## K<sub>2</sub>PdSe<sub>10</sub> in Pbam, no. 55
MS2 results
cell length a: 8.447 Å
unit cell dimension b: 16.643 Å
unit-cell parameter c: 11.142 Å

## OsAl2 in I4/mmm
revPBE+D3 results
formation enthalpy: -0.60 eV per atom

## rock-salt SeYb
LAK results
calculated bandgap: 0.00 eV
experiment: optical gap = 1.5 eV (optical absorption)

## Nb2AlC MAX phase in P63/mmc
r²SCAN+D3 results
formation enthalpy: -0.59 eV per atom

## GdFe3(BO3)4 in R32
LAK results
remark: in its own antiferromagnetic order
net spin moment: 0.00 μB/atom

## NiO in Fm-3m, no. 225
r²SCAN+D4 results
remark: in its own antiferromagnetic order
net spin moment: 0.00 μB/atom

## lorandite (AsS<sub>2</sub>Tl)
r²SCAN+rVV10 results
cohesive energy per atom: 3.22 eV per atom

## AlN in F-43m, no. 216
B3LYP results
formation enthalpy: -1.66 eV per atom
experiment: AlN (hexagonal, P63mc): formation enthalpy = -318 kJ/mol, or -1.648 eV/atom (298 K)

## Co<sub>2</sub>Na<sub>7</sub>O<sub>6</sub> in C2/c, no. 15
r²SCAN+D4 results
average volume per atom: 13.9 Å³ per atom
experiment: volume = 14.47 Å³/atom (diffraction)

## Tl2Cu2SnS4 in Ibam
LAK results
cell length a: 5.444 Å
unit cell dimension b: 11.737 Å
unit-cell parameter c: 13.926 Å
experiment: a = 5.379, b = 11.268, c = 13.413 Å (175 K, diffraction, on the paper's own axes)

## BaEu<sub>2</sub>O<sub>5</sub>Zn in Pnma, no. 62
PBE0 results
calculated bandgap: 3.93 eV

## spinel CdIn<sub>2</sub>S<sub>4</sub>
HSE06 hybrid DFT results
average volume per atom: 23.2 Å³ per atom
experiment: volume = 22.48 Å³/atom (diffraction)

## B20 GeRu
B3LYP results
cell length a: 4.922 Å
experiment: a = 4.85 Å (cubic)

## KO<sub>6</sub>Te<sub>2</sub>Y in Pnma, no. 62
HSE06+D3 results
calculated bandgap: 4.08 eV

## CoCu<sub>2</sub>S<sub>4</sub>Sn in I-42m, no. 121
r²SCAN0 results
formation enthalpy: -0.68 eV per atom

## Rh<sub>3</sub>Sc in Pm-3m, no. 221
optB88-vdW results
average volume per atom: 15.1 Å³ per atom
experiment: volume = 14.93 Å³/atom (diffraction)

## zinc-blende AlP, on the r2SCAN structure
G0W0 from HSE06 results
calculated smallest direct band-gap energy E<sub>g</sub>,dir: 4.61 eV
experiment: smallest direct gap = 3.58 eV (zincblende, 300 K)

## 3R-AlCuO<sub>2</sub>, on the r2SCAN structure
r²SCAN with independent particles and HSE06's gap, where absorption reaches 1 per μm results
remark: by direct transitions alone, 0.49 eV above the indirect gap
calculated optical gap: 3.98 eV

## CrB-type BNb
optB86b-vdW results
average volume per atom: 11.4 Å³ per atom
experiment: volume = 11.39 Å³/atom (diffraction)

## 1T-TiS2 in P-3m1
LAK results
cell length a: 3.467 Å
unit-cell parameter c: 5.974 Å
experiment: a = 3.407, c = 5.695 Å (CdI2 type, single crystal, X-ray diffraction)

## ilmenite FeO<sub>3</sub>Ti
r²SCAN+D3, under hydrostatic pressure results
B<sub>0</sub>: 206 GPa
experiment: bulk modulus = 170 GPa (ilmenite)

## O3-LiO<sub>2</sub>V
HSE06+D3 results
V spin moment: 1.47 Bohr magnetons

## CsO<sub>12</sub>Se<sub>2</sub>Ta<sub>3</sub> in P-3m1, no. 164
HSEsol results
cell length a: 5.509 Å
unit-cell parameter c: 10.625 Å
experiment: a = 5.515, c = 10.571 Å (293 K, diffraction)

## Li<sub>2</sub>MoO<sub>6</sub>Te in P2<sub>1</sub>/c, no. 14
r²SCAN0 results
cell length a: 5.350 Å
unit cell dimension b: 12.995 Å
unit-cell parameter c: 8.372 Å
beta: 124.50 deg